First-principles data

CdBiO2Br [P21/m]
functional: r2SCAN+D3(BJ)-ATM
enthalpy of formation: -1.36 eV per atom

BiCaS<sub>2</sub>F [P4/nmm], sheet, 1-layer-thick film
functional: HSE06@PBE
E<sub>vac</sub> − E<sub>VBM</sub>: 5.14 eV

FeNi [P4/nmm], (110) surface plane, 7.0 Å thick layer
functional: EAM (force field)
γ<sub>surf</sub>: 1.83 J/m²

MnCrAs<sub>2</sub>, (010) film, thickness t ≈ 12 Å (ordered-cell indices)
functional: DFT (PBEsol)
lattice parameter a: 3.249 angstrom
cell parameter along the b axis: 5.576 angstrom
average nearest-neighbor distance: 2.350 angstrom
thickness between the outermost atoms: 11.14 angstrom

NiPtSi<sub>2</sub> [Pmn2<sub>1</sub>], (100) surface plane, 7.0 Å thick layer
functional: DFT (PBEsol)
γ<sub>surf</sub>: 1.88 J/m²

SiGeO4 [P21], (100) surface, 13.2 Å film
functional: hybrid DFT (HSE06)
calculated minimum vertical band gap: 2.710 eV

zinc-blende SiGe [F-43m], manganese-on-silicon substitution, 1/16 substitution
functional: SevenNet-0 (machine-learned potential)
ΔE<sub>sub</sub>: 1.42 eV

Re3Ir [I4/mmm], neutral Re vacancy (site 2 of 2), 32-atom cell, Re-rich
functional: DFT (r2SCAN)
formation energy E<sub>f</sub>: 2.98 eV

cubic TiH<sub>2</sub>, (111) surface plane, 12.8 Å thick layer
functional: optB88-vdW
work function Φ: 4.39 eV

CdNa<sub>2</sub>Si [F-43m], (110) surface plane, 7.4 Å thick layer
functional: DFT (PBEsol)
remark: doubtful: it includes the strain energy of another functional's geometry
γ<sub>surf</sub>: 0.48 J/m²

quartz-type GeO<sub>2</sub>, (0001) surface plane, 7.7 Å thick layer
functional: r2SCAN+rVV10
EA: 5.63 eV

SnSi3C4 [P3m1]
functional: hybrid DFT (HSE06)
calculated largest E<sub>g</sub> near the Fermi energy: 1.916 eV
calculated electronic gap between occupied and empty levels: 1.916 eV

Pb<sub>6</sub>SiO<sub>8</sub> [P6<sub>3</sub>mc]
functional: rVV10
calculated largest E<sub>g</sub> near the Fermi energy: 2.257 eV
calculated electronic gap between occupied and empty levels: 2.257 eV

FeMnTe<sub>2</sub> [P-4m2]
functional: rev-vdW-DF2
cell volume per atom: 21.5 A^3/atom

ZrO2 [Pca21]
functional: DFT (LDA)
calculated VBM–CBM gap: 3.86 eV
expt.: ZrO2 (phase not stated): band gap 5.8 eV

FeSb<sub>2</sub> [Pnnm], (010) surface plane, 9.6 Å thick layer
functional: DFT (r2SCAN)
remark: doubtful
density of states within about 0.2 eV of the Fermi energy: 0.402 states/eV per atom

Nb<sub>3</sub>CN<sub>2</sub> [P-6m2], neutral interstitial nitrogen, 24-atom cell, μ<sub>i</sub> = μ<sub>i</sub>(pure element)
functional: RPBE
remark: doubtful: it includes the strain energy of another functional's geometry
formation energy E<sub>f</sub>: 3.18 eV

Zn<sub>4</sub>SeS<sub>3</sub> [P-43m], neutral selenium vacancy defect, supercell size: 32 atoms
functional: PBE0@PBE
calculated largest E<sub>g</sub> near the Fermi energy: 3.479 eV
calculated electronic gap between occupied and empty levels: 3.479 eV

HfZrS<sub>2</sub>Se<sub>2</sub> [P-3m1], chlorine-on-sulfur substitution, 1/8 substitution
functional: HSEsol
calculated largest E<sub>g</sub> near the Fermi energy: 0.364 eV
calculated electronic gap between occupied and empty levels: 0.000 eV

SnGaCa<sub>2</sub> [Amm2], neutral gallium-on-tin antisite defect, 28-atom cell, μ<sub>i</sub> = μ<sub>i</sub>(pure element)
functional: DFT (PBE)
remark: doubtful: it includes the strain energy of another functional's geometry
formation energy E<sub>f</sub>: 0.47 eV

Si2CSn [R3m], neutral Sn vacancy, 28-atom cell
functional: DFT (PBE)
mean outward NN displacement Δr around the defect: 0.386 angstrom
maximum host-atom displacement Δr<sub>max</sub>: 0.388 angstrom

HfSr<sub>2</sub>O<sub>4</sub> [Pbam], (010) surface plane, 10.3 Å thick layer
functional: PBE0@PBE
EA: 0.95 eV

SrZn2N2 [P-3m1], (11-20) surface, 3.6 Å film
functional: PBE+D3
calculated VBM–CBM gap: 0.47 eV
expt.: bulk SrZn2N2 (P-3m1): band gap 1.6 eV (powder)

Cd2ZnSeTe2 [Imm2], (010) surface, 10.9 Å film
functional: DFT (LDA)
E<sub>vac</sub> − E<sub>VBM</sub>: 5.31 eV

InAlPSb [R3m], (11-20) surface, 10.5 Å film
functional: DFT (PBEsol)
E<sub>vac</sub> − E<sub>VBM</sub>: 4.74 eV

AuCu3Sn4 [P-3m1]
functional: DFT (PBE)
lattice parameter a: 4.252 angstrom
cell parameter along the c axis: 10.43 angstrom
crystallographic density D<sub>x</sub>: 8.774 g/cm^3
average nearest-neighbor distance: 2.655 angstrom
shortest interatomic contact: 2.512 angstrom

VTaO<sub>5</sub> [P2<sub>1</sub>/m]
functional: CHGNet 0.3.0 (machine-learned potential)
cell volume per atom: 13.4 A^3/atom
expt.: VTaO5 (Pnma): volume 16.19 Å³/atom (diffraction)

BaSrMg2 [Cm], (010) surface, 4.1 Å film
functional: DFT (PBE)
average nearest-neighbor distance: 3.427 angstrom
film thickness (nucleus to nucleus): 3.195 angstrom
shortest interatomic contact: 3.200 angstrom

Hf2ZrTi5N4 [Amm2]
functional: DFT (PBEsol)
density of states within about 0.4 eV of the Fermi energy: 0.502 states/eV per atom
enthalpy of mixing ΔH<sub>mix</sub> from the Amm2 end members Zr<sub>3</sub>Ti<sub>5</sub>N<sub>4</sub> and Hf<sub>3</sub>Ti<sub>5</sub>N<sub>4</sub>: -0.603 meV atom⁻¹

cubic SrF2 [Fm-3m], (110) surface, 10.4 Å film
functional: DFT (PBE)
E<sub>vac</sub> − E<sub>VBM</sub>: 6.44 eV
expt.: SrF2 (Fm-3m): ionisation energy 10.96 eV (printed as work function, Fermi energy plus half the gap)

zinc-blende GaP [F-43m], (110) surface plane, 3.8 Å thick layer
functional: DFT (r2SCAN)
EA: 3.70 eV
expt.: electron affinity 3.45 eV (single crystal, (110) face, cleaved surface, approximate preliminary value, photoemission)

Li3AuH4O4 [Cm], sheet, 2 layers
functional: PBE+D3(BJ)
remark: doubtful
EA: 3.74 eV